Simulation summary

| crystal | symmetry | case | lab value | functional | remark | result |
|---|---|---|---|---|---|---|
| Mo2AlN | P6_3/mmc, #194 | - | - | WC | - | density of states within about 0.2 eV of the Fermi energy 0.761 states/eV per atom |
| ZrCdMg2 | P4/mmm, #123 | - | - | PBEsol | - | density of states within about 0.2 eV of the Fermi energy 0.808 states/eV per atom; average Fermi velocity 3.686 10⁵ m/s; VRH shear modulus G 29.77 GPa; VRH Young's modulus 78.01 GPa; C11 85.76 GPa; C12 74.57 GPa |
| Ta2Nb2VC5 | R3m, #160 | (0001)-plane biaxial strain: -0.75% | - | PBEsol | - | density of states within about 0.2 eV of the Fermi energy 0.383 states/eV per atom; average in-plane stress (tensile positive) -4.641 GPa |
| Ag5Cu3 | I4mm, #107 | [100] axis strained uniaxially by -1% | - | LDA | - | density of states within about 0.2 eV of the Fermi energy 0.252 states/eV per atom |
| NiNO2F6 | Cmmm, #65 | in the unit cell of PtNO2F6 | - | r²SCAN+D3(BJ) | doubtful: the average over energy may be far from the value at the Fermi level itself, and can even change the other way | density of states within about 0.2 eV of the Fermi energy 0.754 states/eV per atom |
| YPt2NiGa4 | R-3m, #166 | - | - | HSE06 | - | density of states within about 0.2 eV of the Fermi energy 0.315 states/eV per atom |
| Bi5As4Te | Immm, #71 | - | - | LAK | - | density of states within about 0.2 eV of the Fermi energy 0.362 states/eV per atom |
| Hf2ZrTiN4 | C2/m, #12 | [100] axis strained uniaxially by -2% | - | LDA | - | density of states within about 0.2 eV of the Fermi energy 0.366 states/eV per atom |
| CuAu-type NiPt | - | +1.5% shear deformation between [001] and [100] | unstrained Ni0.5Pt0.5 (alloy, Fm-3m): ordered moment = 0.28 μB (for Ni, magnetic diffuse neutron scattering) | v2-sregTM | - | density of states within about 0.2 eV of the Fermi energy 1.054 states/eV per atom; average Fermi velocity 3.936 10⁵ m/s; spin polarization around the Fermi energy -54.81 %; largest local spin magnetic moment μ_spin 0.797 Bohr magnetons |
| Ta3Zr2CN4 | P3m1, #156 | - | - | r2SCAN | - | density of states within about 0.2 eV of the Fermi energy 0.508 states/eV per atom |
| AgPdSn | F-43m, #216 | in the unit cell of AgAuSn | - | M06-SX | - | density of states within about 0.2 eV of the Fermi energy 0.372 states/eV per atom; average Fermi velocity 12.07 10⁵ m/s |
| CrTi2MoN4 | R3m | - | - | OFR2 | - | density of states within about 0.2 eV of the Fermi energy 0.452 states/eV per atom; spin polarization around the Fermi energy 7.69 %; largest local spin magnetic moment μ_spin 2.440 Bohr magnetons |
| Sc2InS | R-3m, #166 | [1-100] axis strained uniaxially by +1.5% | - | r2SCAN | - | density of states within about 0.2 eV of the Fermi energy 0.486 states/eV per atom; average Fermi velocity 4.019 10⁵ m/s; strain energy per atom 1.410 meV atom⁻¹; stress along the uniaxial loading direction (positive for tension) 1.384 GPa |
| CaFe2Si2 | I4/mmm, #139 | [001] axis strained uniaxially by -1% | - | HSE06 | - | density of states within about 0.2 eV of the Fermi energy 0.365 states/eV per atom; spin polarization around the Fermi energy -30.98 %; largest local spin magnetic moment μ_spin 1.481 Bohr magnetons |
| Fe7Pt | Pmmm, #47 | - | - | PBEsol | - | density of states within about 0.2 eV of the Fermi energy 0.838 states/eV per atom; spin polarization around the Fermi energy -6.05 %; largest local spin magnetic moment μ_spin 2.708 Bohr magnetons; magnetocrystalline anisotropy energy (positive for an easy axis) 0.011 meV atom⁻¹; Ku 0.152 MJ/m³; orbital magnetic moment μL of the most magnetic species 0.054 Bohr magnetons |
| AuBi | I4/m, #87 | - | - | r2SCAN | - | density of states within about 0.2 eV of the Fermi energy 0.413 states/eV per atom |